Computed values

Crystal	Space group	Case	experimental value	Method	Remark	Result
ScSbSeTe2	-	free-standing 2D crystal, biaxial in-plane strain ε = +2%	-	DFT (LDA)	-	frequency of the lowest Γ-point optical mode (negative values denote imaginary frequencies) 53.75 cm⁻¹
intermetallic CuZr	Cm	+1.5% (001) biaxial strain	-	DFT-PBEsol	-	mean density of states in a window of roughly ±0.2 eV centred on E_F 1.046 states/eV per atom
titanium platinum palladium silicide (TiPtPd2Si4)	Pm	-	-	DFT-PBE	-	mean density of states in a window of roughly ±0.2 eV centred on E_F 0.546 states/eV per atom
intermetallic Pt4AgCuIn2	P4/mmm	-1.5% [110] uniaxial strain	-	DFT (LDA)	-	V/N 15.4 Å³ per atom
manganese cobalt tin oxide (MnCoSn2O6)	R3	+3% (0001) biaxial strain, out-of-plane dimension fixed	-	DFT-PBE	not the ground state; doubtful	mean density of states in a window of roughly ±0.2 eV centred on E_F 0.110 states/eV per atom; spin polarisation near the Fermi level 35.32 %; E_strained − E_unstrained 24.61 meV atom⁻¹
rock-salt ZrC	Fm-3m	-	-	MS2	-	mean density of states in a window of roughly ±0.2 eV centred on E_F 0.140 states/eV per atom
PtIrGeSi	P4mm	-	-	PET-OMat-S (machine-learned potential)	-	bulk modulus K 183 GPa
Zn2SeTe	R3m	-2% biaxial strain in the (0001) plane	-	DFT-PBE	-	V/N 25.8 Å³ per atom
NaBa3VO6	R-3c	-	-	PBE+U	-	magnetic moment 0.00 Bohr magnetons per atom
rubidium lanthanum sulfide (RbLaS2)	R-3m	-1.2% (10-10) biaxial strain	unstrained RbLaS2 (R-3m): volume = 30.54 Å³/atom (293 K, diffraction)	PET-OMAD-S (machine-learned potential)	-	V/N 29.3 Å³ per atom
ZrSnO4	P-4m2	-	-	PET-OMAD-S (machine-learned potential)	without LO-TO splitting	top zone-centre optical mode 660 cm⁻¹
lithium tantalum niobium oxide (Li2TaNbO6)	R-3	+4.5% [0001] uniaxial strain	-	DFT-PBE	-	E_strained − E_unstrained 14.54 meV atom⁻¹; uniaxial normal stress (compression negative) 9.993 GPa
hcp Mg	-	+1.5% [11-20] uniaxial strain	-	EAM (force field)	-	frequency of the lowest Γ-point optical mode (negative values denote imaginary frequencies) 128.5 cm⁻¹
SrAg2Si2	I4/mmm	-2% biaxial strain in the (001) plane	unstrained SrAg2Si2 (I4/mmm): a = 4.383, c = 10.464 Å (X-ray powder diffraction); unstrained SrAg2Si2 (ThCr2Si2 type, I4/mmm): density = 5.94 g/cm³ (X-ray density, X-ray diffraction)	DFT-PBEsol	-	a-axis lattice constant 4.253 angstrom; unit-cell parameter c 10.55 angstrom; ρ 6.256 g/cm^3; mean nearest-neighbor separation 2.613 angstrom; min. Sr–1NN distance 3.226 angstrom; largest Sr–ligand distance in the first coordination shell 3.388 angstrom
ruthenium cobalt nickel silicide (RuCo2NiSi8)	C2/m	-1% (010) biaxial strain	-	SevenNet-0 (machine-learned potential)	-	E_strained − E_unstrained 0.666 meV atom⁻¹; half-trace of the in-plane stress tensor (compression negative) -0.824 GPa
intermetallic Sr5Bi3	P63/mcm	-	-	PET-OMAD-S (machine-learned potential)	-	V/N 37.2 Å³ per atom